Computed values

Formula	Space group	System	Method	Remark	Result	measured
cubic Li2AgGe	Fm-3m	-	PBEsol	-	theoretical density 5.469 g/cm^3; average nearest-neighbour interatomic distance 2.676 Å; unit-cell parameter a 6.180 Å; ⟨d_NN⟩ (Ge site, 8-fold coordination) 2.676 Å	-
trigonal HfTi3Al2C2	P3m1	-	r2SCAN	-	atomic volume 15 Å3/atom	-
cubic Co	Fd-3m	-	LDA	-	magnetic moment per atom 1.5 μB/atom	Co (hexagonal): saturation moment per atom = 1.715 μB (saturation moment at 0 K)
kesterite Cu2ZnSnSe4	-	-	PBE	-	atomic volume 24 Å3/atom	Cu2ZnSnSe4 (I-42m): volume = 22.93 Å³/atom (diffraction)
tetragonal Ti2TaWRu4	P4/mmm	-	PBE	-	E_f -0.4 eV/atom	-
rutile HfO2	-	-	PBEsol	doubtful	average nearest-neighbour interatomic distance 2.076 Å; unit-cell parameter a 4.811 Å; ⟨d_NN⟩ (Hf site, 6-fold coordination) 2.077 Å	-
monoclinic In3GaP4	Cm	-	PET-MAD-S 1.6 (machine-learned potential)	-	atomic volume 24 Å3/atom	-
monoclinic AsNbS4	Cm	-	r2SCAN+D3(BJ)	-	atomic volume 21 Å3/atom	-
6H-SiC	P63mc	-	r2SCAN+D4	-	total energy with respect to the P3m1 structure -0.25 meV atom⁻¹	-
rhombohedral AuBiSe2	R-3m	-	revTPSS	doubtful: it includes the strain energy of another functional's geometry	E_f -0.1 eV/atom	-
monoclinic Ga5AlN6	Cm	+1.6% (010) biaxial strain	PBEsol	-	hole effective mass (harmonic mean over directions) 0.391 m_e; energy relative to the unstrained structure 7.146 meV atom⁻¹; half-trace of the in-plane stress tensor (compression negative) 6.382 GPa	-
NiAs-type CrSb	P63/mmc	ferromagnetic order	PBEsol	-	unit-cell parameter a 3.945 Å; c-axis lattice parameter 5.726 Å; theoretical density 7.476 g/cm^3; average nearest-neighbour interatomic distance 2.690 Å	CrSb (hexagonal NiAs-type, P63/mmc): a = 4.12, c = 5.44 Å (single crystal, X-ray diffraction); CrSb (hexagonal, P63/mmc): density = 7.11 g/cm³ (298 K)
Cr2I2ClBr3	-	freestanding sheet, biaxially strained in plane by +1%	r2SCAN	doubtful	electron affinity 5.1 eV	-
orthorhombic Ge2N2O	Cmc21	-	PBEsol	doubtful	average nearest-neighbour interatomic distance 1.804 Å; ⟨d_NN⟩ (Ge site, 4-fold coordination) 1.829 Å	-
orthorhombic CoTiCu2	Pmmm	-	PBEsol	without LO-TO splitting	maximum zone-center phonon frequency (no LO-TO splitting) 301 cm⁻¹	-
rhombohedral Ge3Si	R3m	-3% (10-10) biaxial strain	r2SCAN	-	minimum optical phonon frequency ω_min at the Γ point (imaginary modes negative) 63.42 cm⁻¹	-